DFT (r2SCAN) gives chalcopyrite ZnGeAs2 (space group I-42d) a longitudinal speed of sound of 4.92 km/s, a transverse speed of sound of 2.88 km/s and a Debye temperature of 334 K. Experiment gives it a transverse speed of sound of 2.73 km/s and a Debye temperature of 263 K (from elastic constants).

PBE+D3 predicts that CdCl2-type cobalt chloride (remark: D3 may have made this false) has a volume of 20.3 Å³ per atom. As measured, CoCl2 (R-3m) has a volume of 21.09 Å³/atom (diffraction).

B3LYP gives tantalum(V) nitride (space group Cmcm, No. 63) a volume of 13.0 Å³ per atom. In the lab, it shows a volume of 12.82 Å³/atom (diffraction).

evGW0 predicts that La2ZrS5 (space group Pnma, No. 62) (r²SCAN-relaxed geometry) has a theoretical least direct gap of 2.48 eV.

rev-vdW-DF2 gives B2 cesium auride an energy of formation of -0.37 eV per atom.

revPBE+D3 predicts that Rb2In2(Te4O10)(TeO3)2 (space group P-1, No. 2) has an energy of formation of -1.24 eV per atom.

PBE+D3 predicts that Ta4AlC3 MAX phase has a lattice constant a of 3.114 Å and a lattice constant c of 24.020 Å. As measured, it has a = 3.11, c = 24.12 Å (α (413 MAX phase)).

PBE+D3 predicts that Mn3O4 (space group I41/amd) (remark: D3 may have made this false) has a spin moment of Mn of 3.70 μB. Experimentally, it has an ordered moment of 3.64 μB (hausmannite, for Mn, 4.7 K, octahedral B site).